compound; symmetry; measured; theory; optical dielectric constant calculated with r2SCAN
ordered MgSnAs₁.₅P₀.₅; C2; -; r²SCAN; 9.22
A-type neodymia; -; -; r²SCAN; 4.39
InSb2Se; P-1; -; r²SCAN; 11.98
orthorhombic Cu₈SiS₆; -; -; r²SCAN; 9.29
NaCdGeAs₂; P1̄; -; r²SCAN; 10.11
Ba₆CeO₈; Fm3̄m; -; r²SCAN; 3.71
Ga(NO₂)(NO₃)₄; I4̄; -; r²SCAN; 2.27
Cu₂CdGeTe₂S₂; C2; -; r²SCAN; 11.22
AuAsO₄; C2/c; -; r²SCAN; 3.97
ordered W₀.₈₇₅Mo₀.₁₂₅Se₂; P6̄m2; -; r²SCAN; 11.86
PmTiSbO₆; P312; -; r²SCAN; 4.27
Mg₃Nb₂O₈; C2/m; -; r²SCAN; 3.46
Mg2VO4Br; Pbcm; -; r²SCAN; 3.30
Ca3Sn2O7; Cmc21; -; r²SCAN; 3.74
Ruddlesden-Popper Ba2SnO4; I4/mmm; -; r²SCAN; 3.99
zirconium germanate; I4₁/a; -; r²SCAN; 4.53
CuCd2GaTe4; I-4; -; r²SCAN; 9.39
spinel ZnGa2O4; Fd-3m; electronic permittivity 3.78 (single crystal, infrared ellipsometry); r²SCAN; 3.83
SrBiO2Cl; Cmcm; -; r²SCAN; 3.94
Y₃CuGeSe₇; P6₃; -; r²SCAN; 8.40
ordered Mg₀.₁₂₅Cd₀.₈₇₅Te; F4̄3m; -; r²SCAN; 7.08
Ga₈O₅(BO₄)(BO₃)₃; Cm; -; r²SCAN; 3.00
RbNdSe₂; R3̄m; -; r²SCAN; 5.04
Ga₃SiCN₃; Pm; -; r²SCAN; 5.62
Ca₄PdO₆; R3̄c; -; r²SCAN; 4.67
K2TiSi3O9; P63/m; -; r²SCAN; 2.99
Zn2Sn2SbP3; C2; -; r²SCAN; 12.34
Cs₃GeSe₃; C2/c; -; r²SCAN; 4.29
SiTeS; P2₁/c; -; r²SCAN; 6.23
B15AsSe16; Cm; -; r²SCAN; 7.52
Ba₂HfO₄; Pbam; -; r²SCAN; 4.05
SrLuCuS₃; Cmcm; -; r²SCAN; 6.05